Formula; Space group; experimental value; Method; Remark; V/N [Å^3/atom]
AlB2-type WB2; P6/mmm; volume = 8.03 Å³/atom (diffraction); MACE-MPA-0 (machine-learned potential); -; 8.8
ThNpO₂Se₂; Imma; -; MACE-MPA-0 (machine-learned potential); -; 18.5
TiTa; Cmmm; -; SevenNet-0 (machine-learned potential); -; 17.7
TaMoN; P4/nmm; volume = 12.34 Å³/atom (diffraction); r2SCAN; -; 12.3
AgHg2BSe4; I-4; -; r2SCAN; -; 24.2
BaTaNb₃O₆; I4/mmm; -; SevenNet-l3i5 (machine-learned potential); -; 13.6
TaNb₃N₄O₄; Cm; -; PBEsol; -; 13.4
Mg2ZrFeRh4; P4/mmm; -; PBEsol; -; 14.8
HfTiPd₄O₁₂; C2/m; -; r2SCAN; -; 10.8
ScMo₂Al₄; I4/mmm; -; r2SCAN; -; 16.5
Ti₂Pd₂GaSb; I4̄2d; -; SevenNet-0 (machine-learned potential); -; 19.0
Sc₄ZrRh₅; P4/mmm; -; MACE-MPA-0 (machine-learned potential); -; 17.1
Tl₂MnBrCl₅; I4mm; -; PET-OMat-S (machine-learned potential); -; 28.3
Be₂Sn₂P₃Bi; P1; -; PET-OMat-S (machine-learned potential); -; 22.5
SnGe₂Se₂Te; Cmc2₁; -; PBEsol; -; 26.4
SnGeS₂Se₂; P222; -; PET-MAD-S 1.6+D3(BJ) (machine-learned potential); doubtful: it relaxed to a cell whose proportions differ from the given one's by over 8%; 29.6